Simulation summary

| crystal | space group | system | method | remark | maximum zone-center phonon frequency (no LO-TO splitting) [cm-1] | experiment |
|---|---|---|---|---|---|---|
| tetragonal perovskite BaTiO₃ | - | (100) in-plane biaxial strain of +2.4%, no out-of-plane cell relaxation | r2SCAN+D3(BJ) | without LO-TO splitting | 576 | unstrained BaTiO3 (P4mm): highest zone-centre phonon = 515 cm⁻¹ (single crystal, Raman) |
| CaAl₂C₂ | P2/m, #10 | - | MACE-MPA-0 (machine-learned potential) | without LO-TO splitting | 849 | - |
| CSi₃ | P3m1, #156 | +1% uniaxial deformation along [0001], cell otherwise fixed | PBE | without LO-TO splitting | 682 | - |
| SrPbSnTiO6 | I-4 | - | SevenNet-l3i5 (machine-learned potential) | without LO-TO splitting | 742 | - |
| NiAg₃ | P4/mmm, #123 | -0.5% strain applied along the [110] axis | PBEsol | without LO-TO splitting | 222 | - |
| AlIn₂P₂As | I4̄m2, #119 | - | PET-OMAD-S (machine-learned potential) | without LO-TO splitting | 393 | - |
| rock-salt ScS | Fm-3m | +0.75% biaxial strain in the (110) plane | r2SCAN | without LO-TO splitting | 314 | - |
| GaAl₂P₃ | P3m1, #156 | - | GFN1-xTB (tight binding) | without LO-TO splitting | 390 | - |
| L10 FePt | - | - | SevenNet-l3i5 (machine-learned potential) | without LO-TO splitting | 213 | - |
| ordered Ba₀.₅Ca₀.₅ | Pm3̄m, #221 | - | SevenNet-0 (machine-learned potential) | without LO-TO splitting | 95 | - |
| WVSi₄ | Cmmm, #65 | - | PET-OMAD-S (machine-learned potential) | without LO-TO splitting | 422 | - |
| epsilon-FeSi | - | - | PBE | without LO-TO splitting | 466 | highest zone-centre phonon = 454 cm⁻¹ (cubic B20, single crystal, 4 K, far-infrared reflectivity) |
| MgScAgTl | F-43m | - | PBE | without LO-TO splitting | 199 | - |
| LiTi2Se4 | Fd-3m | - | MACE-MPA-0 (machine-learned potential) | without LO-TO splitting | 346 | - |
| 4H-ZnS | - | -2.25% (0001) biaxial strain | PBE+D3(BJ) | without LO-TO splitting | 363 | unstrained ZnS (F-43m): highest zone-centre phonon = 277 cm⁻¹ (Raman scattering at room temperature) |
| Pb₂GeS₂Se | P3m1, #156 | - | PET-OMAD-S (machine-learned potential) | without LO-TO splitting | 237 | - |